DFT results

| compound | symmetry | case | theory | remark | result | experiment |
|---|---|---|---|---|---|---|
| NbYSr2O6 | P2_1/c | - | HSE06+D3 | of the electrons alone, at long wavelengths | optical refractive index 2.00; birefringence Δn 0.0100 | - |
| yttrium gallium garnet (Ga5Y3O12) | - | - | LDA | of the electrons alone, at long wavelengths | optical refractive index 2.04; birefringence Δn 0.000 | refractive index 1.916 (at 1086.7 nm, minimum deviation) |
| ferroelectric Nb2Bi2SrO9 | - | - | PET-OMAD, harmonic, on a structure that the potential relaxed and DFT didn't | without LO-TO splitting | highest optical phonon frequency at Γ 855 cm⁻¹ | - |
| rocksalt CsH | - | - | r²SCAN+D3 | - | effective isotropic shear modulus μ 6.87 GPa; isotropic Young's modulus 16.8 GPa; isotropic Poisson's ratio 0.224; c11 26.9 GPa; c12 1.8 GPa; c13 1.8 GPa | - |
| cubic BaF2 | Fm-3m | - | PBE0 | - | static dielectric constant 8.2 | static permittivity 7.33 (fluorite) |
| CdI2-type CoI2 | - | - | HSEsol | - | calculated E_gap 2.54 eV | - |
| rocksalt RbI | - | geometry from r2SCAN plus rVV10 nonlocal correlation | r²SCAN+rVV10 with independent particles and r²SCAN+rVV10's gap, where absorption reaches 1 per μm | - | calculated optical band gap 4.45 eV | band gap 6.2 eV (at an uncertain temperature) |
| hexagonal InGaO3 | P63/mmc | - | MS2 | - | cell length a 3.326 Å; unit cell dimension c 12.061 Å | a = 3.31, c = 12.039 Å (database record of J. Inorg. Nucl. Chem. 30) |
| rutile-type FeF2 | - | - | HSE06+D3 | D3 may have made this false | formation enthalpy -2.62 eV atom⁻¹ | formation enthalpy -711.3 kJ/mol (298 K) |
| YSAG (Al3Sc2Y3O12) | - | - | vdW-DF2 | - | cell length a 12.578 Å | a = 12.271 Å (garnet) |
| Cr2S3O12 | R-3 | - | B3LYP | - | formation enthalpy -1.67 eV atom⁻¹ | formation enthalpy -695.7 kcal/mol (298 K) |
| Pb2RbBr5 | I4/mcm | - | vdW-DF-cx | - | V/N 31.5 Å3/atom | volume 32.05 Å³/atom (diffraction) |
| Ag8SnSe6 | Pmn21 | - | GGA-PBE | it relaxed far from the starting structure | V/N 24.1 Å3/atom | volume 22.80 Å³/atom (diffraction) |
| Sn3MgCs2Se8 | P2_12_12_1 | geometry from r2SCAN plus rVV10 nonlocal correlation | HSE06 with spin-orbit coupling | - | calculated minimum direct energy gap 2.07 eV | band gap 1.92 eV (orthorhombic) |
| zircon-type HoPO4 | - | - | PBE+D3 | - | cell length a 6.883 Å; unit cell dimension c 6.017 Å | a = 6.877, c = 6.018 Å (xenotime, single crystal, single-crystal X-ray diffraction) |
| C14 Fe2Sc | - | - | LDA | - | cell length a 4.745 Å; unit cell dimension c 7.792 Å | a = 4.953, c = 8.093 Å (C14 MgZn2 type, polycrystal, X-ray diffraction) |
| rhombohedral KIO3 | R3m | - | r²SCAN, corrected for spin-orbit coupling | - | formation enthalpy -0.97 eV atom⁻¹ | KIO3 (P1): formation enthalpy -508 kJ/mol, or -1.05 eV/atom (298 K) |
| Pb3B3O10N | Pnma | - | r²SCAN | - | crystal cohesive energy 5.25 eV atom⁻¹ | - |
| SnGaKSe4 | I222 | - | HSEsol | - | V/N 30.8 Å3/atom | - |
| InNaO2 | R-3m | based on the r2SCAN crystal structure | r²SCAN0 | - | calculated E_gap 4.69 eV | band gap 3.9 eV (rhombohedral delafossite, powder, diffuse reflectance spectroscopy) |
| ZnEu2BaO5 | Pnma | - | HSEsol | - | spin magnetic moment μS on the europium atom 5.89 Bohr magnetons | - |
| B1 TiC | - | - | vdW-DF3-opt2 | - | c33 546 GPa; c44 172 GPa; c66 172 GPa | C44 177 GPa (single crystal) |
| Rb4Ge(P2S6)2 | C2/c | - | HSEsol | - | cell length a 12.358 Å; b-axis lattice constant 8.127 Å; unit cell dimension c 23.597 Å; ∠(a, c) 100.92 deg | - |
| Be | P6_3/mmc | - | r²SCAN+D3 | without LO-TO splitting | highest optical phonon frequency at Γ 736 cm⁻¹ | - |